DFT-PBEsol run on AlZrTaO6 (P4_2nm), (100) facet, 7.0 Å film finished: ionisation energy = 7.6 eV
DFT (LDA) run on HfSnPtS6 (P312), two-dimensional crystal, 4 layers (remark: doubtful: the cell may not be fully relaxed) finished: ionisation energy = 6.6 eV
rVV10 run on zirconium disulfide (R-3m), two-dimensional crystal, 4 layers finished: ionisation energy = 6.5 eV; vs experimental value: ZrS2 (P-3m1): ionisation energy 6.9 eV (single crystal, (001) face, photoemission threshold)
r²SCAN+rVV10 run on β-RbCrCl3 (C2/m), (100) facet, 12.0 Å film (remark: not the ground state) finished: ionisation energy = 3.7 eV
DFT-PBEsol run on Sr2AuN (P2_1/m), (110) facet, 8.9 Å film finished: ionisation energy = 2.2 eV
HSE06+D3(BJ) run on InSnTe (R-3m), two-dimensional crystal, 2 layers finished: ionisation energy = 5.1 eV
DFT-HSE06 run on YZnPS, two-dimensional crystal finished: ionisation energy = 6.7 eV
rVV10 run on CrS2 (R3m), sheet, 1 layer finished: ionisation energy = 6.0 eV